{"compound": "cubic Co₃Tc", "space_group": "Pm3̄m", "method": "PBE", "bulk modulus [GPa]": 253}
{"compound": "Fe5PtNi4", "space_group": "P4/mmm", "method": "PBEsol", "bulk modulus [GPa]": 220}
{"compound": "rhombohedral AgBiPI", "space_group": "R3m", "method": "PBEsol", "bulk modulus [GPa]": 54}
{"compound": "orthorhombic RuCo₂IrSi₈", "space_group": "Cmmm", "method": "MACE-MPA-0 (machine-learned potential)", "bulk modulus [GPa]": 169}
{"compound": "monoclinic Sc₅AlIn₂N₈", "space_group": "P2", "method": "PET-MAD-S 1.6+D3(BJ) (machine-learned potential)", "bulk modulus [GPa]": 207}
{"compound": "rhombohedral gallium(III) sulfide (Ga₂S₃)", "space_group": "R3̄c", "method": "PET-OMat-S (machine-learned potential)", "bulk modulus [GPa]": 83, "expt.": "Ga2S3 (Cc): bulk modulus 49 GPa (powder, high-pressure X-ray diffraction data of Lai et al.)"}
{"compound": "monoclinic Zn₂ZrTiO₆", "space_group": "C2/m", "method": "PBE", "bulk modulus [GPa]": 131}
{"compound": "rhombohedral Li₂TaNbO₆", "space_group": "R3", "method": "PBE", "bulk modulus [GPa]": 111}
{"compound": "cubic Sr₃Ca₄La", "space_group": "Im3̄m", "method": "PBE", "bulk modulus [GPa]": 19}
{"compound": "trigonal Cd₂PI", "space_group": "P3m1", "method": "PBEsol", "bulk modulus [GPa]": 28}
{"compound": "Na2Ba6BiSbO12", "space_group": "R-3", "method": "LDA", "bulk modulus [GPa]": 94}
{"compound": "monoclinic Sn₂PbGeSi₈", "space_group": "Cm", "method": "MACE-MPA-0 (machine-learned potential)", "bulk modulus [GPa]": 68}